Relaxed structures from a DFT study of Ge on Zn's site in ZnTe (F-43m); neutral

They can include metastable forms, forms that only their symmetry keeps from distorting, and reference structures, such as a clean host or a free molecule. Many lattices were held, and may come from another functional.

A supercell with the defect (1 Ge, 32 Te and 31 Zn atoms), relaxed in r2SCAN:
64
Lattice="0 12.228 0 -12.228 0 0 0 0 12.228" pbc="T T T"
Zn -3.095 3.087 0.005
Zn -6.114 6.109 0.002
Zn 0 6.108 0.002
Zn -9.135 9.127 0.005
Zn -6.115 12.223 0.002
Ge -0.002 12.221 0
Te -4.589 1.525 1.53
Te -7.626 4.598 1.535
Te -1.531 4.582 1.53
Te -10.7 7.636 1.53
Te -4.604 7.62 1.537
Te -7.643 10.693 1.53
Te -10.585 1.64 1.645
Te -1.648 10.577 1.647
Zn -3.096 0.001 3.095
Zn -6.114 3.055 3.059
Zn -0.006 3.089 3.094
Zn -9.17 6.112 3.059
Zn -3.058 6.108 3.06
Zn -12.224 9.13 3.095
Zn -6.116 9.166 3.06
Zn -9.137 12.218 3.093
Te -7.626 1.531 4.603
Te -1.53 1.524 4.588
Te -10.693 4.599 4.604
Te -4.586 4.581 4.587
Te -7.642 7.638 4.587
Te -1.536 7.62 4.605
Te -10.7 10.694 4.588
Te -4.605 10.688 4.605
Zn -9.17 3.055 6.115
Zn -3.057 3.055 6.114
Zn -6.114 6.11 6.115
Zn 0.001 6.11 6.115
Zn -9.169 9.166 6.113
Zn -3.058 9.166 6.117
Zn -6.114 12.225 6.115
Zn 0 12.224 6.116
Te -10.699 1.526 7.641
Te -4.604 1.532 7.625
Te -7.643 4.581 7.643
Te -1.535 4.6 7.625
Te -10.692 7.62 7.625
Te -4.586 7.638 7.644
Te -7.625 10.689 7.625
Te -1.53 10.694 7.643
Zn -9.136 0.001 9.135
Zn -12.223 3.09 9.135
Zn -0.005 9.129 9.135
Zn -3.096 12.219 9.136
Zn -6.115 3.055 9.171
Zn -9.169 6.109 9.17
Zn -3.058 6.112 9.171
Zn -6.112 9.167 9.171
Te -1.646 1.641 10.582
Te -10.582 10.577 10.583
Te -7.641 1.524 10.699
Te -10.699 4.583 10.699
Te -4.604 4.6 10.694
Te -7.623 7.619 10.693
Te -1.529 7.636 10.7
Te -4.588 10.694 10.701
Zn -9.135 3.086 12.222
Zn -3.094 9.128 12.223

A supercell with the defect (1 Ge, 108 Te and 107 Zn atoms), relaxed in r2SCAN:
216
Lattice="0 18.342 0 -18.342 0 0 0 0 18.342" pbc="T T T"
Zn -12.226 0 0
Zn -6.116 0 0
Ge 0 0 0
Zn -9.171 3.058 0
Zn -3.1 3.099 0.003
Zn -12.207 6.135 0
Zn -6.135 6.135 0
Zn 0 6.116 0
Zn -15.284 9.171 0
Zn -9.171 9.171 0
Zn -3.058 9.171 0
Zn -12.207 12.207 0
Zn -6.135 12.207 0
Zn 0 12.226 0
Zn -15.243 15.242 0.003
Zn -9.171 15.284 0
Te -10.699 1.529 1.529
Te -4.587 1.53 1.529
Te -13.726 4.616 1.534
Te -7.644 4.588 1.529
Te -1.529 4.588 1.529
Te -16.813 7.643 1.529
Te -4.587 7.644 1.529
Te -10.69 7.652 1.535
Te -13.754 10.698 1.529
Te -7.652 10.69 1.535
Te -1.529 10.699 1.529
Te -4.616 13.726 1.534
Te -16.812 13.755 1.529
Te -10.698 13.755 1.529
Te -13.754 16.813 1.529
Te -7.642 16.813 1.529
Te -16.691 1.651 1.65
Te -1.65 16.692 1.65
Zn -9.171 0 3.058
Zn -3.1 0.003 3.1
Zn -12.223 3.06 3.061
Zn -6.116 3.058 3.058
Zn -0.003 3.099 3.1
Zn -15.282 6.119 3.061
Zn -9.169 6.114 3.06
Zn -3.058 6.115 3.058
Zn -12.228 9.173 3.06
Zn -6.114 9.169 3.06
Zn 0 9.171 3.058
Zn -15.284 12.226 3.058
Zn -9.173 12.228 3.06
Zn -3.061 12.222 3.061
Zn -18.339 15.242 3.1
Zn -12.226 15.284 3.058
Zn -6.12 15.281 3.061
Zn -15.243 18.339 3.1
Te -13.726 1.534 4.616
Te -7.644 1.53 4.587
Te -1.529 1.53 4.587
Te -16.808 4.616 4.616
Te -10.696 4.589 4.589
Te -4.585 4.586 4.585
Te -13.753 7.646 4.589
Te -7.642 7.642 4.587
Te -1.529 7.644 4.587
Te -16.812 10.698 4.587
Te -10.7 10.7 4.587
Te -4.589 10.696 4.589
Te -1.534 13.726 4.616
Te -13.756 13.757 4.585
Te -7.646 13.753 4.589
Te -16.812 16.813 4.587
Te -10.698 16.813 4.587
Te -4.616 16.808 4.616
Zn -12.207 0 6.135
Zn -6.135 0 6.135
Zn 0 0 6.116
Zn -15.282 3.06 6.12
Zn -9.169 3.059 6.114
Zn -3.058 3.058 6.116
Zn -12.227 6.115 6.116
Zn -6.114 6.114 6.114
Zn 0 6.135 6.135
Zn -15.283 9.173 6.114
Zn -9.171 9.171 6.115
Zn -3.06 9.169 6.114
Zn -12.228 12.228 6.114
Zn -6.116 12.226 6.116
Zn 0 12.207 6.135
Zn -15.284 15.284 6.116
Zn -9.173 15.282 6.114
Zn -3.061 15.281 6.12
Te -16.813 1.529 7.642
Te -4.587 1.53 7.644
Te -13.753 4.589 7.646
Te -7.642 4.588 7.642
Te -1.529 4.588 7.644
Te -10.698 7.644 7.643
Te -4.587 7.642 7.642
Te -13.754 10.7 7.642
Te -7.643 10.699 7.643
Te -16.812 13.755 7.644
Te -10.7 13.754 7.642
Te -4.589 13.753 7.646
Te -13.754 16.813 7.644
Te -1.529 16.813 7.642
Te -10.69 1.535 7.652
Te -16.807 7.652 7.652
Te -1.535 10.69 7.652
Te -7.652 16.807 7.652
Zn -15.284 0 9.171
Zn -9.171 0 9.171
Zn -3.058 0 9.171
Zn -12.228 3.059 9.173
Zn -6.114 3.059 9.169
Zn 0 3.058 9.171
Zn -15.283 6.114 9.173
Zn -9.171 6.114 9.171
Zn -3.06 6.114 9.169
Zn -12.228 9.171 9.171
Zn -6.115 9.171 9.171
Zn 0 9.171 9.171
Zn -15.283 12.228 9.169
Zn -9.171 12.227 9.171
Zn -3.06 12.228 9.173
Zn -12.228 15.282 9.169
Zn -6.114 15.282 9.173
Zn 0 15.284 9.171
Te -13.754 1.53 10.698
Te -7.652 1.535 10.69
Te -1.529 1.529 10.699
Te -16.812 4.588 10.698
Te -10.7 4.588 10.7
Te -4.589 4.589 10.696
Te -13.754 7.642 10.7
Te -7.643 7.644 10.698
Te -1.535 7.652 10.69
Te -16.807 10.69 10.69
Te -10.698 10.699 10.698
Te -4.587 10.7 10.7
Te -13.753 13.753 10.696
Te -7.642 13.754 10.7
Te -1.529 13.755 10.698
Te -16.813 16.813 10.699
Te -10.69 16.807 10.69
Te -4.587 16.813 10.698
Zn -12.207 0 12.207
Zn -6.135 0 12.207
Zn 0 0 12.226
Zn -15.284 3.058 12.227
Zn -9.173 3.059 12.228
Zn -3.061 3.06 12.223
Zn -12.228 6.114 12.228
Zn -6.116 6.115 12.227
Zn 0 6.135 12.207
Zn -15.283 9.169 12.228
Zn -9.171 9.171 12.228
Zn -3.06 9.173 12.228
Zn -12.227 12.226 12.227
Zn -6.114 12.228 12.228
Zn 0 12.207 12.207
Zn -15.282 15.281 12.223
Zn -9.169 15.282 12.228
Zn -3.058 15.284 12.227
Te -4.616 1.534 13.726
Te -1.534 4.616 13.726
Te -16.808 13.726 13.726
Te -13.726 16.808 13.726
Te -16.812 1.53 13.754
Te -10.698 1.53 13.754
Te -13.756 4.586 13.756
Te -7.646 4.589 13.753
Te -16.812 7.644 13.754
Te -10.7 7.642 13.754
Te -4.589 7.646 13.753
Te -13.753 10.696 13.753
Te -7.642 10.7 13.754
Te -1.529 10.698 13.754
Te -10.696 13.753 13.753
Te -4.585 13.757 13.756
Te -7.644 16.813 13.754
Te -1.529 16.813 13.754
Zn -15.243 0.003 15.243
Zn -18.339 3.099 15.243
Zn -0.003 15.242 15.243
Zn -3.1 18.339 15.243
Zn -9.171 0 15.284
Zn -12.226 3.058 15.284
Zn -6.12 3.06 15.282
Zn -15.284 6.115 15.284
Zn -9.173 6.114 15.283
Zn -3.061 6.119 15.282
Zn -12.228 9.169 15.283
Zn -6.114 9.173 15.283
Zn 0 9.171 15.284
Zn -15.282 12.222 15.282
Zn -9.169 12.228 15.283
Zn -3.058 12.226 15.284
Zn -12.223 15.281 15.282
Zn -6.116 15.284 15.284
Te -1.65 1.651 16.691
Te -16.691 16.692 16.691
Te -13.754 1.53 16.812
Te -7.642 1.529 16.813
Te -16.812 4.588 16.812
Te -10.698 4.588 16.812
Te -4.616 4.616 16.808
Te -13.754 7.644 16.812
Te -1.529 7.643 16.813
Te -7.652 7.652 16.807
Te -16.813 10.699 16.813
Te -10.69 10.69 16.807
Te -4.587 10.698 16.812
Te -13.726 13.726 16.808
Te -7.644 13.755 16.812
Te -1.529 13.755 16.812
Te -10.699 16.813 16.813
Te -4.587 16.813 16.812
Zn -15.243 3.099 18.339
Zn -3.1 15.242 18.339

A supercell with the defect (1 Ge, 32 Te and 31 Zn atoms), relaxed in HSE06 with r2SCAN's correction to the forces for the k-mesh:
64
Lattice="0 12.2754 0 -12.2754 0 0 0 0 12.2754" pbc="T T T"
Ge 0.001 -0.001 -0.001
Zn -3.107 3.102 0.008
Zn -6.14 6.136 0.003
Zn -0.002 6.134 0.001
Zn -9.173 9.168 0.007
Zn -6.14 12.273 0.001
Te -4.605 1.536 1.534
Te -7.654 4.622 1.54
Te -1.535 4.606 1.534
Te -10.74 7.671 1.533
Te -4.619 7.657 1.54
Te -7.669 10.74 1.533
Te -10.629 1.646 1.644
Te -1.641 10.635 1.641
Zn -3.107 0.004 3.106
Zn -6.139 3.069 3.072
Zn -0.008 3.102 3.107
Zn -9.208 6.139 3.071
Zn -3.073 6.135 3.072
Zn -12.273 9.169 3.105
Zn -6.141 9.204 3.072
Zn -9.173 12.267 3.106
Te -7.654 1.543 4.619
Te -1.535 1.536 4.604
Te -10.733 4.622 4.619
Te -4.603 4.605 4.602
Te -7.67 7.673 4.602
Te -1.54 7.657 4.619
Te -10.74 10.74 4.603
Te -4.619 10.736 4.618
Zn -9.208 3.069 6.141
Zn -3.073 3.069 6.138
Zn -6.14 6.135 6.139
Zn -0.004 6.135 6.139
Zn -9.207 9.203 6.137
Zn -3.073 9.204 6.141
Zn -6.14 12.273 6.14
Zn -0.002 12.273 6.139
Te -10.739 1.536 7.669
Te -4.62 1.543 7.654
Te -7.671 4.604 7.67
Te -1.541 4.622 7.654
Te -10.732 7.655 7.652
Te -4.603 7.673 7.67
Te -7.654 10.734 7.653
Te -1.534 10.74 7.669
Zn -9.172 0.003 9.171
Zn -12.273 3.102 9.173
Zn -6.141 3.069 9.207
Zn -9.207 6.133 9.207
Zn -3.073 6.138 9.207
Zn -6.138 9.203 9.207
Zn -0.007 9.167 9.172
Zn -3.107 12.267 9.172
Te -1.644 1.645 10.629
Te -10.627 10.631 10.627
Te -7.669 1.536 10.738
Te -10.739 4.605 10.738
Te -4.619 4.622 10.733
Te -7.653 7.655 10.732
Te -1.534 7.671 10.739
Te -4.604 10.74 10.739
Zn -9.172 3.102 12.272
Zn -3.105 9.169 12.273

A supercell with the defect (1 Ge, 32 Te and 31 Zn atoms), relaxed in PBEsol with r2SCAN's correction to the forces for the k-mesh:
64
Lattice="0 12.1413 0 -12.1413 0 0 0 0 12.1413" pbc="T T T"
Zn -3.074 3.07 0.01
Zn -6.073 6.069 0.002
Zn -0.002 6.069 0.002
Zn -9.071 9.067 0.01
Zn -6.073 12.139 0.002
Ge -0.002 12.139 0.002
Te -4.554 1.521 1.517
Te -7.569 4.572 1.523
Te -1.517 4.558 1.517
Te -10.621 7.587 1.517
Te -4.569 7.573 1.523
Te -7.584 10.624 1.517
Te -10.504 1.637 1.633
Te -1.633 10.508 1.633
Zn -6.072 3.035 3.039
Zn -9.106 6.069 3.039
Zn -3.039 6.068 3.039
Zn -6.073 9.102 3.039
Zn -3.074 0.007 3.074
Zn -0.01 3.07 3.074
Zn -12.135 9.067 3.074
Zn -9.071 12.131 3.074
Te -7.569 1.526 4.568
Te -1.517 1.521 4.554
Te -10.615 4.572 4.568
Te -4.551 4.555 4.551
Te -7.586 7.59 4.551
Te -1.523 7.573 4.568
Te -10.621 10.624 4.554
Te -4.569 10.619 4.568
Zn -9.106 3.035 6.073
Zn -3.039 3.035 6.072
Zn -6.073 6.069 6.073
Zn -0.002 6.069 6.073
Zn -9.106 9.102 6.072
Zn -3.039 9.102 6.073
Zn -6.073 12.139 6.073
Zn -0.002 12.139 6.073
Te -10.621 1.521 7.584
Te -4.569 1.526 7.569
Te -7.586 4.555 7.586
Te -1.523 4.572 7.569
Te -10.615 7.573 7.569
Te -4.551 7.59 7.586
Te -7.569 10.619 7.569
Te -1.517 10.624 7.584
Zn -9.071 0.007 9.071
Zn -6.073 3.035 9.106
Zn -12.135 3.07 9.071
Zn -9.106 6.068 9.106
Zn -3.039 6.069 9.106
Zn -6.072 9.102 9.106
Zn -0.01 9.067 9.071
Zn -3.074 12.131 9.071
Te -1.633 1.637 10.504
Te -10.504 10.508 10.504
Te -7.584 1.521 10.621
Te -10.621 4.558 10.621
Te -4.569 4.572 10.615
Te -7.569 7.573 10.615
Te -1.517 7.587 10.621
Te -4.554 10.624 10.621
Zn -9.071 3.07 12.135
Zn -3.074 9.067 12.135
